According to GGA-PBEsol, rhombohedral GeTe (-1.6% biaxial strain in the (0001) plane) has a volume of 25.8 Å³/atom. When unstrained GeTe (Fm-3m) is measured, the volume is 27.16 Å³/atom (diffraction).
According to r²SCAN, CaMnF4 in I4/mcm (-2.4% biaxial strain in the (001) plane) has a magnetic moment of 0.83 μB/atom.
According to GGA-PBE, 312 MAX phase Ti$_3$C$_2$Ge has a volume of 12.4 Å³/atom.
According to PBE0@PBE, BN in P6$_3$/mmc (+2% biaxial strain in the (0001) plane) has a theoretical smallest direct gap of 5.470 eV. As measured, BN (hexagonal (h-BN), P63/mmc) has a smallest direct gap of 6.4 eV (film, 300 K, photocurrent spectroscopy).
At the PBE+D3(BJ) level, HfSnTe₃S in #6 (remark: doubtful) shows a density of states within about 0.2 eV of the Fermi level of 0.267 states/eV per atom.
According to GGA-PBE, Pt3PdGeSi3 in Pm (+2% uniaxial strain along [010], other dimensions held) has a density of states within about 0.2 eV of the Fermi level of 0.253 states/eV per atom.
According to HSEsol, Hg$_3$Cd$_3$SSe$_5$ in P3m1 has a theoretical smallest direct gap of 0.340 eV.
At the PBE+D3(BJ) level, MgCl$_2$ in Cmcm (remark: without LO-TO splitting) shows a highest zone-center phonon of 365 cm-1.